DFT results

1. Ba2LuBiO6 in R-3: DFT (PBEsol) atomic volume 15.3 A^3/atom
2. trigonal MgSr2Sb2 in P-3m1, No. 164: PET-OMAD-S (machine-learned potential) minimum optical phonon frequency ω_min at the Γ point (imaginary modes negative) 58.77 cm^-1
3. rhombohedral CaCN2 in R-3m, No. 166: RPA@r²SCAN formation enthalpy -0.91 eV per atom [experiment: formation enthalpy = -352 kJ/mol (298 K)]
4. tetragonal RuNiSi2 in P4mm, No. 99: BLYP electronic density of states near the Fermi level (within about 0.2 eV) 0.496 states/eV per atom, average band velocity magnitude at EF 2.486 10⁵ m/s
5. B2 NiMn in Pm-3m, No. 221: MEAM (force field) atomic volume 11.7 A^3/atom [experiment: volume = 13.23 Å³/atom (diffraction)]
6. monoclinic K2Ag2ThS4 in C2/m, No. 12, under uniaxial strain of +0.8% in the [100] direction: DFT (PBEsol) (remark: without LO-TO splitting) highest Γ-point phonon frequency 282 cm^-1
7. hexagonal Hf2ZrAl6 in P6/mmm, No. 191: hybrid DFT (HSE06) electronic density of states near the Fermi level (within about 0.2 eV) 0.371 states/eV per atom
8. trigonal Ba2Ni3 in P-3m1, No. 164: hybrid DFT (HSE06) formation enthalpy 0.01 eV per atom
9. scheelite-type ScVO4 in I41/a, +1.5% biaxial strain in the (001) plane: hybrid DFT (HSE06) calculated lowest direct bandgap 3.942 eV [experiment: unstrained ScVO4 (I41/amd): optical gap = 3.49 eV (77 K, lowest band of the luminescence excitation spectrum)]
10. Pb3Zn2Se5 in C2/m: DFT (PBEsol) minimum optical phonon frequency ω_min at the Γ point (imaginary modes negative) 20.23 cm^-1
11. triclinic TaW4 in P-1, No. 2: HSE12s+SOC atomic volume 16.2 A^3/atom
12. rhombohedral ordered Sn0.375Si0.625 in R3m, No. 160, at 8 GPa: DFT (PBEsol) electronic density of states near the Fermi level (within about 0.2 eV) 0.074 states/eV per atom
13. rhombohedral ordered AlP0.5As0.5 in R-3m, No. 166: hybrid DFT (HSE06) (remark: without LO-TO splitting) highest Γ-point phonon frequency 369 cm^-1
14. rhombohedral BaPtAl2 in R-3m, No. 166: PET-OMat-S (machine-learned potential) C44 16.38 GPa, Poisson's ratio (Voigt–Reuss–Hill average) 0.291, aggregate compressional wave velocity VP 3.838 km s⁻¹, aggregate shear-wave velocity VS 2.083 km s⁻¹, Debye temperature from elastic wave velocities 235.8 K
15. L10 CdPt: hybrid DFT (HSE06) calculated band gap 0.00 eV
16. hexagonal ordered ScTe0.5S0.5 in P6_3/mmc, No. 194: DFT (PBEsol) electronic density of states near the Fermi level (within about 0.2 eV) 0.316 states/eV per atom, Voigt–Reuss–Hill shear modulus 53.79 GPa, Hill-averaged Young's modulus 134.6 GPa, C11 139.3 GPa, C12 57.26 GPa, C13 65.87 GPa
17. hexagonal BaPdSn in P6_3/mmc, No. 194: DFT (PBEsol) minimum optical phonon frequency ω_min at the Γ point (imaginary modes negative) 47.64 cm^-1, phonon-limited basal-plane resistivity at 300 K 55.06 μΩ cm, c-axis resistivity due to electron-phonon scattering at 300 K 201.8 μΩ cm, total EPC strength λ 0.880, electron mean free path at 300 K 2.368 nm
18. tetragonal Ru2Ge3: hybrid DFT (HSE06) (remark: without LO-TO splitting) highest Γ-point phonon frequency 337 cm^-1
19. triclinic AuPSeS in P1, No. 1: rVV10 formation enthalpy -0.08 eV per atom
20. monoclinic ordered CrIn0.5Ga0.5O3 in Pm, No. 6: hybrid DFT (HSE06) (remark: doubtful: the cells may differ in a second way, such as a distortion that only some of them made, so their differences needn't come from the stated change; without LO-TO splitting) highest Γ-point phonon frequency 767 cm^-1
21. tetragonal Mg2LaZn2 in I4/mmm, No. 139, ε_biax = -3% in the (110) plane: HISS+SOC (remark: doubtful) E_strained − E_unstrained 15.74 meV atom⁻¹
22. 2H-WS2, +3.38% [11-20]/[0001] shear strain: DFT-LDA E_strained − E_unstrained 1.239 meV atom⁻¹, shear stress 0.666 GPa
23. triclinic Ga6N2P2SbAs in P1, No. 1: hybrid DFT (HSE06) atomic volume 18.4 A^3/atom
24. orthorhombic ordered In0.25Al0.75N in Amm2, No. 38, ε_biax = +3% in the (001) plane: PET-OMAD-S (machine-learned potential) lattice thermal conductivity at 300 K, averaged over x, y and z 64.34 W/mK, direction-averaged lattice contribution to the thermal conductivity at 300 K with every element isotopically pure 64.66 W/mK